First-principles data

Crystal & Space group & Case & Functional & Remark & Result & experiment \\
\hline
V$_2$Hf & I4/mmm, No. 139 & - & LDA & - & volume 15.3 Å³ per atom & V2Hf (Fd-3m): volume 16.54 Å³/atom (diffraction) \\
ZrNbN2 & P4/mmm & +3.38% shear strain between [110] and [001] & PBEsol+DMFT & - & largest lasting moment of a d shell in the paramagnet 0.114 μB; largest instantaneous moment of a d shell 1.607 μB; mass enhancement of the quasiparticles 1.105 & - \\
α-krypton difluoride & I4/mmm, No. 139 & at 8 GPa & rVV10 & - & volume 14.5 Å³ per atom & - \\
Ru2Co3Ag & P4/mmm & - & GGA-PBEsol & doubtful & elastic constant C13 159.3 GPa; elastic constant C33 322.5 GPa; elastic constant C44 137.4 GPa; largest spin moment on one atom 0.598 μB; Poisson's ratio (Hill average) 0.260; longitudinal speed of sound in a polycrystal 5.873 km/s & - \\
Zn$_2$TaSb & I$\bar{4}$m2, No. 119 & - & r²SCAN & - & resistivity from phonons at 300 K (in the basal plane) 23.79 μΩ cm; resistivity from phonons at 300 K (along c) 53.80 μΩ cm; electron-phonon coupling constant λ 0.183; electrons' mean free path at 300 K 18.03 nm & - \\
CuAu$_3$ & Pm$\bar{3}$m, No. 221 & - & GGA-PBEsol & - & volume 15.7 Å³ per atom & volume 15.58 Å³/atom (diffraction) \\
Cd$_2$Au$_2$Ba$_3$As$_4$ & P$\bar{3}$m1, No. 164 & - & HSE & - & elastic constant C44 28.16 GPa; Poisson's ratio (Hill average) 0.242; longitudinal speed of sound in a polycrystal 3.643 km/s; transverse speed of sound in a polycrystal 2.125 km/s; elastic Debye temperature 232.2 K & - \\
ZrSe & P4/nmm, No. 129 & - & LDA & - & density of states within about 0.2 eV of the Fermi level 0.662 states/eV per atom & - \\
Ag3VTe4 & P-43m & - & PET-OMAD-S (machine-learned potential) & without LO-TO splitting & top optical phonon 265 cm⁻¹ & - \\
NaIrTe2 & R3m & - & LDA & - & mean electron mass 0.19 electron masses & - \\
Si2Ge3C & Imm2 & +1% biaxial strain in the (001) plane & GGA-PBEsol & - & density of states within about 0.2 eV of the Fermi level 0.048 states/eV per atom; energy relative to the unstrained cell 1.912 meV/atom; mean in-plane stress, positive in tension 1.719 GPa & - \\
chalcopyrite copper indium diselenide & - & - & N12 & - & volume 24.3 Å³ per atom & volume 24.26 Å³/atom (diffraction) \\
RhPtMo$_2$ & Cmmm, No. 65 & - & PET-OMat-S (machine-learned potential) & - & shear modulus (Hill average) 138.5 GPa; Young's modulus (Hill average) 353.7 GPa; Poisson's ratio (Hill average) 0.277; longitudinal speed of sound in a polycrystal 5.764 km/s; transverse speed of sound in a polycrystal 3.200 km/s; elastic Debye temperature 429.9 K & - \\
PbZn$_2$SiSbP$_3$ & P1, No. 1 & - & r²SCAN & - & density 5.184 g/cm³; mean distance to the nearest neighbour 2.379 Å; lattice constant a 5.711 Å; lattice constant b 5.726 Å; lattice constant c 6.948 Å; mean distance from the Pb site to its 4 nearest neighbours 2.677 Å & - \\
Zr$_2$NbCN$_2$ & Imm2, No. 44 & - & PET-OMAD-S (machine-learned potential) & - & energy of formation -1.47 eV per atom & - \\
1T-VTe2 & P-3m1 & -4.5% biaxial strain in the (0001) plane & PBEsol+DMFT & - & largest lasting moment of a d shell in the paramagnet 0.905 μB; largest instantaneous moment of a d shell 2.111 μB; mass enhancement of the quasiparticles 1.882 & - \\